Simulation summary

1. Rb₄RuO₄ (C2/m): r²SCAN max. atomic spin moment m_s 1.129 Bohr magnetons
2. MgZn₂S₂Te (P3m1): PET-MAD-S 1.6+D3(BJ) (machine-learned potential) elastic stiffness coefficient c44 22.27 GPa, Poisson's ratio (Hill) 0.315, v_L (polycrystal) 4.748 km/s, polycrystalline transverse sound velocity 2.469 km/s, θ_D from the mean sound velocity 288.8 K
3. MnFeF₆ (R3̄): GGA-PBEsol (remark: not the ground state) formation energy from the elements -2.24 eV per atom
4. SnSi₅C₆ (P1): PET-OMat-S (machine-learned potential) volume per atom 11.8 Å3/atom
5. WMo₃Te₈ (Imm2), (010) plane strained biaxially by +3%: r²SCAN+rVV10 lowest optical phonon frequency at Γ (imaginary shown as negative) 22.51 cm-1
6. LaGe5 (Immm): GGA-PBEsol lowest optical phonon frequency at Γ (imaginary shown as negative) 80.78 cm-1
7. Sc₆AlGaSi₄ (C2/m), (001) plane strained biaxially by +1.6%: HSE volume per atom 19.2 Å3/atom
8. Sr₃Al₂O₆ (I4/mmm): PET-MAD-S 1.6+D3(BJ) (machine-learned potential) (remark: without LO-TO splitting) highest Γ-point phonon frequency 726 cm-1
9. Sr₂GaNbO₆ (I4/m): MS1 computed bandgap energy 3.82 eV [experiment: band gap = 3.8 eV (powder, diffuse reflectance)]
10. CaPdAuGa₂ (I4̄m2): PET-OMat-S (machine-learned potential) formation energy from the elements -0.62 eV per atom
11. Al4As3Sb (Pmm2): r²SCAN formation energy from the elements -0.51 eV per atom
12. InGaSb2 (P3m1): PET-MAD-S 1.6 (machine-learned potential) lowest optical phonon frequency at Γ (imaginary shown as negative) 25.76 cm-1, κ_l,avg (300 K) 10.52 W/(m·K), phonon thermal conductivity perpendicular to the c-axis at room temperature 11.56 W/(m·K), phonon thermal conductivity along the c-axis at room temperature 8.421 W/(m·K), directionally averaged lattice thermal conductivity at room temperature without isotope scattering 10.62 W/(m·K) [experiment: Ga0.5In0.5Sb (alloy, F-43m): thermal conductivity = 0.053 W/(cm K) (polycrystal, 300 K)]
13. CaFeCoP₂ (I4̄m2): r²SCAN (remark: doubtful: it relaxed to a cell whose proportions differ from the given one's by over 8%) lowest optical phonon frequency at Γ (imaginary shown as negative) 163.4 cm-1
14. KNaBa₂Br₆ (R3), (0001) plane strained biaxially by -1.5%: PET-OMat-S (machine-learned potential) volume per atom 40.8 Å3/atom
15. NbAl5 (Cm): GGA-PBEsol K_0 107 GPa
16. In₃GaPAs₃ (R3m): LDA (remark: doubtful: it includes the strain energy of another functional's geometry) formation energy from the elements -0.21 eV per atom